{"formula": "ordered In₄.₅Ga₀.₅Pb", "sg": "#47", "xc": "PET-OMAD-S (machine-learned potential)", "remark": "doubtful: it relaxed to a cell whose proportions differ from the given one's by over 8%", "Debye temperature derived from elastic moduli [K]": 91.60}
{"formula": "La₈Al₂Ge (lanthanum aluminum germanide)", "sg": "#12", "case": "(001) surface, 6.7 Å slab", "xc": "PBEsol", "specific surface energy [J/m2]": 0.93}
{"formula": "Mo₂SSe₂Te", "sg": "#187", "case": "phosphorus at the sulfur position, dopant: P, 25%", "xc": "mTASK", "remark": "doubtful: the moment doesn't fit the electron count, so bands are partly filled on this k-mesh", "net spin magnetization integrated over the cell [μB]": 0.679, "maximum atom-resolved spin moment [μB]": 0.189}
{"formula": "SrAg₂Te₂ (strontium silver telluride)", "sg": "#15", "case": "(001) surface, 13.5 Å slab", "xc": "r²SCAN", "ionization potential (IP) [eV]": 4.74}
{"formula": "Ti₂NbVSi₄ (titanium niobium vanadium silicide)", "sg": "#47", "case": "lead at the titanium position (next to 4 Nb and 8 Si), dopant: Pb, 25%", "xc": "LAK", "density of states within about 0.4 eV of the Fermi energy [states/eV per atom]": 0.494}
{"formula": "intermetallic BaPtGa₂", "sg": "#166", "xc": "r2SCAN+SOC", "density of states within about 0.4 eV of the Fermi energy [states/eV per atom]": 0.652}
{"formula": "NiC₄N₆", "sg": "#136", "xc": "PBEsol+DMFT", "largest local d moment surviving at long times in the paramagnet [μB]": 1.777, "maximum short-time (τ = 0) d-shell moment [μB]": 1.851}
{"formula": "Mg2In9Ga", "sg": "P4/mmm", "case": "neutral In vacancy (site 3 of 4), 24-atom cell, from the pure elements", "xc": "mBEEF", "remark": "doubtful: it includes the strain energy of another functional's geometry", "E_form [eV]": 0.41}
{"formula": "δ-PtBi₂", "xc": "PBEsol", "V/N [Å³/atom]": 26.4, "lab value": "PtBi2 (Pa-3): volume 25.09 Å³/atom (diffraction)"}
{"formula": "β1-Ni₃Si", "case": "(311) surface, 6.3 Å slab", "xc": "PET-OMat-S (machine-learned potential)", "specific surface energy [J/m2]": 2.24}
{"formula": "Ga4AlAs3Sb2", "sg": "R3m", "xc": "PBEsol", "enthalpy of formation [eV/atom]": -0.20}
{"formula": "PdNi₂Ge₂ (palladium nickel germanide)", "sg": "#1", "case": "indium at the palladium position (12-fold site), 1/6 substitution", "xc": "HSE06", "ΔE_sub [eV]": 1.77}
{"formula": "VMo₂B₂ (vanadium molybdenum boride)", "sg": "#127", "case": "(101) surface, 9.6 Å slab", "xc": "MS-B86bl", "density of states within about 0.2 eV of the Fermi energy [states/eV per atom]": 0.516}
{"formula": "MgCdZn₂O₄ (magnesium cadmium zinc oxide)", "sg": "#119", "case": "(100) surface, 8.8 Å slab", "xc": "r²SCAN", "theoretical energy gap [eV]": 1.13}
{"formula": "Mn3Cu4Ge2", "sg": "P-62m", "case": "(10-10) surface, 12.0 Å film", "xc": "HSE06", "theoretical energy gap [eV]": 0.00}
{"formula": "BaSr₃Cu₄O₈ (barium strontium copper oxide)", "sg": "#8", "xc": "r²SCAN", "remark": "doubtful: it includes the strain energy of another functional's geometry", "energy of mixing ΔE_mix (reference states: SrCuO₂ and BaCuO₂, both in space group Cmcm) [meV atom⁻¹]": 12.74}